Calculated properties

ThPTe (P21/c); HSE; average volume per atom 27 A^3/atom
Ba₂LaCu₂TaO₈ (P4/mmm, No. 123); r²SCAN; average volume per atom 14 A^3/atom; vs measured: volume = 13.55 Å³/atom (diffraction)
LaWN3 (R3c); r²SCAN+rVV10; average volume per atom 13 A^3/atom
CaLa₂Pt₂ (P4/mbm, No. 127); GGA-PBE; average volume per atom 27 A^3/atom
GdScSi (I4/mmm, No. 139); r²SCAN; average volume per atom 23 A^3/atom
BaPb2TeO6 (R3); r²SCANh; average volume per atom 16 A^3/atom
ordered Hf₀.₅Zr₀.₅Si₂ (Amm2, No. 38); r²SCAN; average volume per atom 16 A^3/atom
SrNiCo₂O₆ (P-1, No. 2); r²SCAN+U; average volume per atom 12 A^3/atom
LaTa2 (Fd-3m); GGA-PBE; average volume per atom 23 A^3/atom
Rb₂TlCrSe₃ (Ama2, No. 40); GGA-PBE; average volume per atom 36 A^3/atom
Co3PdN (Pm-3m); r²SCAN; average volume per atom 11 A^3/atom
rock-salt BaSe (Fm-3m, No. 225); GGA-PBE; average volume per atom 37 A^3/atom; vs measured: volume = 35.94 Å³/atom (diffraction)
Dy₂S₃ (R-3c, No. 167); r²SCAN; average volume per atom 25 A^3/atom; vs measured: Dy2S3 (Pnma): volume = 21.38 Å³/atom (diffraction)
IrTe2I (Iba2); r²SCAN+rVV10; average volume per atom 28 A^3/atom
Sr2MgMoO6 (I4/m); r²SCANh; average volume per atom 12 A^3/atom; vs measured: Sr2MgMoO6 (P-1): volume = 12.27 Å³/atom (diffraction)
Li₄Zn₂Si₃ (I-4, No. 82); r²SCAN; average volume per atom 14 A^3/atom